Crystal & Symmetry & Functional & Remark & Formation energy [eV per atom] & experiment \\
\hline
monoclinic HfO2 & P21/c & SevenNet-l3i5 (machine-learned potential) & - & -3.56 & formation enthalpy -1145 kJ/mol (298 K, Barin thermochemical tables) \\
Ga3AlSbAs3 & Amm2 & GGA-PBEsol & - & -0.25 & - \\
ScZrIn & I4mm & vdW-DF2 & doubtful: it includes the strain energy of another functional's geometry & -0.16 & - \\
BeHg$_3$Te$_2$S$_2$ & Cmm2 & WC & doubtful: it includes the strain energy of another functional's geometry & -0.26 & - \\
Hf$_3$Co$_6$B$_3$SiGe$_2$ & Fmm2 & r2SCAN+rVV10 & - & -0.54 & - \\
Mg$_2$Y$_2$Cu & Ibam & PET-OMat-S (machine-learned potential) & - & -0.11 & - \\
Co2Zn2Ga & P4/mbm & HSE & doubtful: it includes the strain energy of another functional's geometry & 0.20 & - \\
Mg2GeO4 & Pbam & MACE-MPA-0 (machine-learned potential) & - & -2.41 & - \\
YPt2Ge & P63/mmc & vdW-DF3-opt1 & doubtful: it includes the strain energy of another functional's geometry & -0.98 & - \\
Ba$_9$In$_4$ & I4/m & HSE & doubtful: it includes the strain energy of another functional's geometry & -0.33 & - \\
TaWS$_3$Se & Pm & r2SCAN+D3(BJ) & - & -1.04 & - \\
PdNi$_2$B & Cmcm & MACE-MPA-0 (machine-learned potential) & - & -0.24 & - \\
Al$_5$NP$_4$ & I$\bar{4}$ & DFT-LDA & doubtful: it includes the strain energy of another functional's geometry & -0.74 & - \\
CrFe$_3$Co$_8$ & Cm & GGA-PBEsol & doubtful & 0.04 & - \\
RbLiZnTeS & C2221 & GGA-PBEsol & doubtful: it relaxed to a cell whose proportions differ from the given one's by over 8% & -0.97 & - \\
MgTiO$_3$ & P$\bar{1}$ & GGA-PBEsol & - & -2.92 & MgTiO3 (R-3): formation enthalpy -1576.2 kJ/mol \\
Ba$_4$Sr$_3$Ca$_2$ & C2/m & PET-OMAD-S (machine-learned potential) & - & 0.02 & - \\
Ti$_8$Ge$_4$AlSnPb$_2$ & C2/m & BEEF-vdW & doubtful: it includes the strain energy of another functional's geometry & -0.15 & - \\
TaAu5 & P-62m & PET-OMAD-S (machine-learned potential) & - & -0.10 & - \\
W$_6$Si$_3$C$_2$N & P2 & LAK & doubtful: it includes the strain energy of another functional's geometry & 0.16 & - \\
WP$_4$ & C2/c & rMS-RPBEl & doubtful: it includes the strain energy of another functional's geometry & -0.21 & - \\
In2Ga2PSb3 & P3m1 & GGA-PBEsol & - & -0.10 & - \\
LaAgGa$_2$Al & I$\bar{4}$m2 & SevenNet-0 (machine-learned potential) & - & -0.51 & - \\
Rh$_5$AgIn$_4$ & P4/mmm & MACE-MPA-0 (machine-learned potential) & - & -0.30 & - \\